First-principles data

LDA (VWN) predicts that a 2D sheet of 1T-tin(IV) selenide (space group P-3m1) (1 layer) has a calculated electronic band gap of 0.64 eV. When bulk SnSe2 (P-3m1) is measured, the band gap is 1.03 eV.
r²SCAN+rVV10 gives a 2D sheet of α-stannous oxide (space group P4/nmm) (2 layers) an ionization energy of 4.74 eV. In experiments on SnO (P4/nmm), the ionisation energy is 4.65 eV (film, p-type, measured in air, photoelectron spectroscopy in air).
DFT (PBEsol) gives orthorhombic scandium vanadium silicide (ScVSi4) (space group F222) a lattice constant a of 4.795 Å, a cell parameter along the b axis of 8.231 Å, a c of 8.563 Å, a D_calc of 4.093 g/cm3, a mean NN distance of 2.537 Å and a minimum nearest-neighbour distance of 2.526 Å.
rSCAN gives a (110)-oriented diamond-cubic germanium surface (space group Fd-3m) (10.0 Å film, hydrogen-capped) an electron affinity χ of 3.60 eV.
DFT (PBEsol) gives a 2D sheet of ordered Ta0.5Nb0.5Sn2Se6 a formation energy from the elements of -0.44 eV atom⁻¹.
DFT (PBE) gives a (010)-oriented monoclinic ordered Zr0.5Ti0.5O2 surface (space group Pc) (14.9 Å film) a calculated minimum direct band gap of 2.941 eV. Experiment gives bulk Zr0.5Ti0.5O2 (alloy, Pbcn) a band gap of 3.65 eV (diffuse reflectance at room temperature).
DFT (PBEsol) predicts that a neutral nickel-on-arsenic antisite defect (Ni(As)) in niccolite (nickel arsenide) (32-atom cell, As-rich) has a formation energy E_f of 2.03 eV.
revTPSS predicts that RbNaS3 (space group Cmc21) has a mean atomic volume of 28.6 Å³/atom.
DFT (PBEsol) predicts that a (100)-oriented film of Ti2Mo3 intermetallic (about 13 Å thick ({211} on the underlying cubic axes)) has a work function Φ of 3.51 eV.
DFT (PBE) predicts that monoclinic Zr3Si3N8 (space group C2) has a mean atomic volume of 12.1 Å³/atom.
PET-OMat-S+D3(BJ) (machine-learned potential) predicts that hexagonal lead zinc telluride (PbZnTe2) (space group P63mc) (remark: without LO-TO splitting) has an ω_max(Γ) of 203 cm^-1.
DFT (PBEsol) gives a (10-10)-oriented wurtzite gallium antimonide surface (11.2 Å film) a surface energy per unit area of 0.47 J/m².
DFT (PBEsol) predicts that silicon-site antimony (Sb(Si)) in tetragonal lanthanum ruthenium silicide (LaRu2Si2) (space group I4/mmm) (1 in 10) has an average DOS within approximately ±0.4 eV of the Fermi level of 0.485 states/eV per atom.
DFT (PBE) gives monoclinic zirconium dioxide a lattice constant a of 5.185 Å, a cell parameter along the b axis of 5.239 Å, a c of 5.373 Å, a D_calc of 5.688 g/cm3, a mean NN distance of 2.093 Å and a conventional unit cell angle β of 99.65 degrees. In the lab, it shows a = 5.147, b = 5.205, c = 5.319 Å (powder XRD, on the paper's own axes) and a density of 5.7 g/cm³ (monoclinic, given as specific gravity).
r²SCAN+rVV10 gives niobium-site vanadium in monoclinic niobium tungsten telluride (NbW3Te8) (space group Pm) (1 in 4) an average DOS within approximately ±0.4 eV of the Fermi level of 0.276 states/eV per atom.
DFT (PBEsol) gives the (010) surface of LiSbSe2 (space group Cm) (11.4 Å film) an ionization energy of 5.03 eV.